DFT results

Compound, Space group, Case, Method, Remark, Result, measured
YSc2In2N5, I4mm, "Ti(Sc) defect (site 2 of 2), 25% Ti substitution", GGA-PBEsol, doubtful, net μ_spin per cell 0.279 μ_B; largest on-site spin moment 0.150 μ_B, -
(001)-oriented scheelite-type zirconium germanate surface, -, 7.9 Å thick film, PBE0@PBE, -, electron affinity (EA) 2.60 eV, -
GeSi3C3Sn, P3m1, "In(Si) defect (next to 3 C), 1 out of 12", GGA-PBEsol, -, lattice parameter a 3.389 Å; unit cell dimension c 11.53 Å; mean distance between the dopant and its 3 nearest neighbours 2.216 Å; relative variation of the volume per atom 2.511 %, -
(11-20)-oriented 1T-platinum ditelluride surface, -, 8.1 Å thick film, GGA-PBEsol, -, workfunction 4.88 eV, "PtTe2 (1T, P-3m1): work function 4.65 eV (single crystal, (001) face, ultraviolet photoelectron spectroscopy)"
CdCoCl4, C2/m, -, rev-vdW-DF2, -, largest on-site spin moment 2.495 μ_B, -
BaNCSCl, P21/m, -, rev-vdW-DF2, -, average distance from Ba to its 11 nearest neighbors 3.260 Å, -
(100)-oriented FePtPd2Ni2 surface, C2, 4.3 Å thick film, EAM (force field), -, surface energy 1.78 J/m², -
Li2TaNbO6, R3, "Li(Ta)[0] defect, cell size N_atoms = 40", r²SCAN, -, net μ_spin per cell 4 μ_B; largest on-site spin moment 0.924 μ_B, -
(100)-oriented α-LiSiNO surface, -, 10.5 Å thick film, r²SCAN, -, electron affinity (EA) 2.03 eV, -
(110)-oriented Hf3TiC2N2 surface, P4mm, 4.5 Å thick film, GGA-PBE, -, density of states N(E) averaged over approximately EF ± 0.2 eV 0.345 states/eV per atom, -
Pd, Fm-3m, "(110) surface, 16.4 Å film", GGA-PBEsol, -, workfunction 4.97 eV, "work function 5.13 eV ((110) face, Experiment quoted from Yagi et al.)"
LaYNb2O8, C2, "Hf substituting for Nb (site 2 of 2), 1 in 4", r²SCAN, doubtful: it includes the strain energy of another functional's geometry, substitutional energy 0.73 eV, -
Al7Ga2P3As6, Cm, -, GGA-PBEsol, -, average distance from Ga to its 4 nearest neighbors 2.417 Å; average distance from Al to its 4 nearest neighbors 2.430 Å, -
YCo2Ge2, I4/mmm, "V(Y)[0] defect, cell size N_atoms = 25", r²SCAN, "doubtful: the average over energy may be far from the value at the Fermi level itself, and can even change the other way", density of states N(E) averaged over approximately EF ± 0.4 eV 0.539 states/eV per atom, -
InAl2SbAs2, Imm2, "(100) surface, 8.4 Å film", HSE, -, calculated min. direct gap 1.790 eV, -
(11-20)-oriented ordered Ge0.75Si0.25 surface, P3m1, 12.0 Å film with H-terminated surfaces, revPBE, -, calculated band-gap energy 1.08 eV, -